## YLaAl2O6 (space group R-3)
r2SCAN meta-GGA results
remark: without LO-TO splitting
ω_max(Γ): 659 cm^-1

## Cu2FeI4 (space group I-42m)
HSE03 results
magnetic moment per atom: 0.00 μ_B/atom

## Zr2RuZn (space group P4/mmm)
HSE06 hybrid DFT results
average DOS within approximately ±0.2 eV of the Fermi level: 0.245 states/eV per atom

## SSc (space group P63/mmc)
DFT-LDA results
E_f: -2.12 eV/atom
observed: SSc (NaCl type, Fm-3m): formation enthalpy = -2.14 eV/atom (298 K)

## AuBiO6Sr2 (space group C2/m), +1.6% (010) biaxial strain
DFT (PBEsol) results
static ε_r: 16.6

## Mg2Cd3SeTe4 (space group R3m), +2.4% biaxial strain in the (10-10) plane
r2SCAN meta-GGA results
average volume per atom: 34.0 Å³ per atom

## hafnon (HfO4Si)
DD-PBE0 results
calculated energy gap: 8.02 eV
observed: HfO4Si (amorphous): band gap = 6.0 eV

## Na2AsH (space group I4mm)
HSE06 hybrid DFT results
calculated energy gap: 1.74 eV

## Cu3Sn (space group I4/mmm)
HSE06 hybrid DFT results
average volume per atom: 14.4 Å³ per atom
observed: Cu3Sn (Cmcm): volume = 14.27 Å³/atom (293 K, diffraction)

## AlGaIn2N3P (space group Cm)
DFT (PBEsol) results
average DOS within approximately ±0.2 eV of the Fermi level: 0.099 states/eV per atom

## AlGa2AsO7 (space group Cm)
r2SCAN+D3(BJ) results
harmonic mean of the directional hole effective masses: 4.320 m_e

## Hf3C2N (space group P-3m1), +3.6% shear strain between [0001] and [1-100]
DFT (PBEsol) results
remark: without LO-TO splitting
ω_max(Γ): 669 cm^-1

## Al4O10SnTi (space group Amm2)
r2SCAN meta-GGA results
remark: doubtful
harmonic mean of the directional hole effective masses: 1.405 m_e

## NaCaLaF6 (space group P3), -2% biaxial strain in the (0001) plane
DD-RSH-CAM results
calculated energy gap: 13.58 eV

## MoNi3 (space group Pmmm)
PET-OMat-S (machine-learned potential) results
remark: without LO-TO splitting
ω_max(Γ): 262 cm^-1

## C3GaNSn3 (space group Pm)
r2SCAN meta-GGA results
average volume per atom: 14.9 Å³ per atom

## AsBr2Ca4P (space group P2/m)
r2SCAN+SOC results
harmonic mean of the directional hole effective masses: 0.704 m_e

## Ti3TaAl4 (space group C2)
HSE06 hybrid DFT results
calculated energy gap: 0.00 eV

## OsPt5 (space group Cmmm)
mBEEF results
average volume per atom: 14.4 Å³ per atom

## SrCaAl4O8 (space group Pm)
PBE0 results
calculated energy gap: 7.37 eV

## CdO (space group Fm-3m), ε_[001] = -2.4%, uniaxial
AM05 results
average DOS within approximately ±0.2 eV of the Fermi level: 0.174 states/eV per atom
Fermi-surface average of v_F: 2.401 10⁵ m/s
elastic strain energy: 3.921 meV per atom
uniaxial tensile stress (negative in compression): -3.611 GPa

## CHf3N3Nb (space group Pmmm)
r2SCAN+SOC results
average volume per atom: 11.6 Å³ per atom

## CrMn2Ni (space group Fm-3m)
OFR2 results
remark: doubtful
average DOS within approximately ±0.2 eV of the Fermi level: 1.149 states/eV per atom
Fermi-surface average of v_F: 2.284 10⁵ m/s
near-E_F spin polarization: -11.91 %
largest single-site spin moment (m_max): 3.092 μB

## Ni4SnZr (space group F-43m)
DFT-LDA results
lowest optical-branch frequency at the BZ center (negative for an imaginary mode): 31.34 cm^-1